Simulation summary

Fe₂Zr₃Si₄, (010) surface slab, about 8 Å thick (on the ordered crystal's own axes), with Cu for the outermost Fe by DFT-HSE06 => calculated bandgap energy 0.00 eV
VAlF₅ (001) surface [No. 71], 7.6 Å film by r2SCAN+D3(BJ)-ATM => E_vac − E_VBM 6.87 eV
Ba₆Sr₅Mg [No. 12] by DFT-r2SCAN => lattice parameter a 12.99 angstrom, unit-cell edge length b 18.94 angstrom, length of lattice vector c 6.526 angstrom, calculated density 3.077 g/cc, mean NN distance 4.024 angstrom, average nearest-neighbor distance around Mg (CN = 8) 3.878 angstrom
MgMnGe [P4/nmm], (100) surface, 3.8 Å film by DFT-PBEsol => work function 4.12 eV
RuPt₅Pd₄ (110) surface [No. 123], 7.7 Å film by DFT-r2SCAN => work function 5.32 eV
Ti3Nb3Ge2Si [P-62m], (10-10) surface, 5.9 Å film by MS-B86bl => mean density of states in a window of roughly ±0.2 eV centred on EF 1.097 states/eV per atom
La3IrNi2Zn3 [P-62m] by SevenNet-0 (machine-learned potential) => stiffness matrix element C44 24.33 GPa, Poisson's ratio (Hill) 0.392, longitudinal wave speed cL in a polycrystal 3.494 km s⁻¹, vt (polycrystal) 1.472 km s⁻¹, θD from elastic constants 182.1 K
TaW5Mo2 [I4/mmm], neutral Mo-on-W antisite (next to 8 W), 32-atom cell by DFT-PBEsol => mean density of states in a window of roughly ±0.4 eV centred on EF 0.453 states/eV per atom
Hf₃PtSe₈ [No. 164], neutral Pt-on-Se antisite (site 4 of 4), 48-atom cell, from the pure elements by PET-OMat-S+D3(BJ) (machine-learned potential) => formation enthalpy 1.76 eV
AuCu₄ [No. 87] by DFT-HSE06 (remark: doubtful: it includes the strain energy of another functional's geometry) => ΔHf -0.04 eV atom⁻¹
PdTeO₃ [No. 11], nanosheet, 2 layers by DFT-PBEsol => E_vac − E_VBM 4.32 eV
Li₄Al₃GaSe₈ [No. 119] by DFT-PBEsol => effective mass of electrons 0.21 m_e
CeNi₉Si₂ [No. 141], neutral Si-on-Ni antisite (10-fold site), 24-atom cell by DFT-HSE06 => mean density of states in a window of roughly ±0.4 eV centred on EF 0.544 states/eV per atom
Ta₅Pt (110) surface [No. 12], 9.5 Å film by DFT-r2SCAN => surface energy γ 2.92 J/m2
CaNiGa6 [P4/mmm] by DFT-r2SCAN => lattice parameter a 4.187 angstrom, length of lattice vector c 8.052 angstrom
Rb₄K₂Fe₂O₅ [No. 8], Al-on-Fe substitution (site 1 of 2), 1 in 4 by DFT-PBEsol => calculated HOMO-LUMO energy gap ΔEHL 0.401 eV
VNb₂TaC₄ [No. 166], Ge-on-C substitution (next to 3 Nb and 3 Ta), 1 in 16 by DFT (LDA) => mean density of states in a window of roughly ±0.4 eV centred on EF 0.418 states/eV per atom
NbW2 [P-3m1], (10-10) surface, 7.8 Å film by DFT (LDA) (remark: doubtful: it includes the strain energy of another functional's geometry) => surface energy γ 3.62 J/m2
NbAu2 [P6/mmm], (11-20) surface, 4.6 Å film by HLE17 (remark: doubtful: the run may have ended in a false, metastable or unconverged electronic or spin state) => mean density of states in a window of roughly ±0.2 eV centred on EF 1.384 states/eV per atom
Tl₂TeCl₂Br₄ [No. 12] by PET-MAD-S 1.6 (machine-learned potential) (remark: without LO-TO splitting) => top zone-centre optical mode 256 1/cm
LaF3 [P63/mmc] by DFT-r2SCAN => volume 13.7 A^3/atom; vs measured: volume = 13.70 Å³/atom (diffraction)
Sn5Ge10Si [P3m1], neutral Sn vacancy (site 4 of 5), 48-atom cell, from the pure elements by DFT-PBEsol (remark: doubtful) => formation enthalpy 1.52 eV
RuWO₅ (100) surface [No. 51], 9.6 Å film by HSE03 => calculated bandgap energy 0.00 eV
SmCu₂Si₂ [No. 12] by DFT-PBEsol => lattice parameter a 5.676 angstrom, unit-cell edge length b 9.806 angstrom, length of lattice vector c 4.015 angstrom